{"formula": "TiTaNbN₃", "sg": "Imm2", "case": "shear strain of +3.6% between the [010] and [100] directions", "xc": "DFT (PBE)", "density of states within about 0.2 eV of the Fermi energy [states/eV per atom]": 0.423}
{"formula": "ZrS₂", "sg": "P3̄m1", "xc": "LDA (VWN)", "computed band gap [eV]": 0.5, "measured": "band gap 1.68 eV (1T octahedral layered)"}